First-principles data

crystal & space group & system & functional & remark & magnetic moment per atom [μB per atom] & expt. \\
\hline
cubic perovskite BaRuO3 & Pm-3m & - & r²SCAN & doubtful & 0.45 & saturation moment per atom 0.16 μB (3C cubic perovskite) \\
Sr2RuSnO6 & I4/m & +1.6% uniaxial strain along [001] & r²SCAN & - & 0.20 & - \\
CdFeTi2O6 & Pmc2_1 & - & r²SCAN & - & 0.00 & - \\
NbTi3O8 & C222 & - & PBEsol & - & 0.01 & - \\